First-principles data

MgAl2O4 spinel [Fd-3m], -1.6% biaxial strain in the (111) plane
functional: MS-B86bl
cell volume per atom: 9.4 Å³/atom
lab value: unstrained MgAl2O4 (Fd-3m): volume 9.45 Å³/atom (diffraction)

SrRhGa [P4/nmm], +0.75% biaxial strain in the (001) plane
functional: OFR2
cell volume per atom: 23.3 Å³/atom

Cu2ZnCdV2O8 [C2/m, #12]
functional: r2SCAN
cell volume per atom: 11.7 Å³/atom

Ca2AgIn [P4/mmm, #123]
functional: PET-OMat-S (machine-learned potential)
cell volume per atom: 27.4 Å³/atom

In3AlS6 [Cm]
functional: rVV10
cell volume per atom: 23.3 Å³/atom

ScCu2Zn [Fm-3m, #225]
functional: PBEsol
cell volume per atom: 14.1 Å³/atom

LiCdPTe4 [I-4, #82]
functional: optB88-vdW
cell volume per atom: 34.0 Å³/atom

Zr5Hg [P4/mmm, #123]
functional: r2SCAN
cell volume per atom: 22.7 Å³/atom

Ba2RuH6 [Fm-3m, #225]
functional: LDA
cell volume per atom: 13.6 Å³/atom

Sr2BaAl [P4mm, #99]
functional: MS1
cell volume per atom: 46.1 Å³/atom

Y3Ag4InSe8 [C2/m, #12]
functional: MACE-MPA-0 (machine-learned potential)
cell volume per atom: 31.0 Å³/atom

Pt2CuAl [Pmmm, #47]
functional: PET-MAD-S 1.6 (machine-learned potential)
cell volume per atom: 13.8 Å³/atom

NaMgAu2In2 [P-3m1, #164]
functional: PBEsol
cell volume per atom: 20.5 Å³/atom

ScGaN2 [C2/m]
functional: MACE-MPA-0 (machine-learned potential)
cell volume per atom: 10.6 Å³/atom

InSb3SeTe5 [Pm]
functional: LDA
cell volume per atom: 30.0 Å³/atom

Bi2AlGaO6 [Cm, #8]
functional: HSE06
cell volume per atom: 12.6 Å³/atom

Ti4Pt4In2BiSb [I-4], +1.5% uniaxial strain along [110]
functional: PBEsol
cell volume per atom: 19.9 Å³/atom

Al2Se2S [Cm, #8]
functional: MACE-MPA-0+D3(BJ) (machine-learned potential)
cell volume per atom: 21.5 Å³/atom

Ca3SnSe4 [P4/mmm], at 1 GPa
functional: vdW-DF3-opt1
cell volume per atom: 25.4 Å³/atom

Ta3V [P2/m, #10]
functional: CHGNet 0.3.0 (machine-learned potential)
cell volume per atom: 17.1 Å³/atom

Pb3SnSe3Te [R3m, #160], -1% biaxial strain in the (0001) plane
functional: PET-OMat-S (machine-learned potential)
cell volume per atom: 30.5 Å³/atom

Ca5Ag [P4/mmm, #123]
functional: BEEF-vdW
cell volume per atom: 37.5 Å³/atom

Ba2IrNiO6 [Fm-3m, #225], +1% biaxial strain in the (001) plane
functional: PET-OMat-S (machine-learned potential)
cell volume per atom: 13.7 Å³/atom

Ca2Pt3Si [R-3m, #166]
functional: r2SCAN
cell volume per atom: 17.9 Å³/atom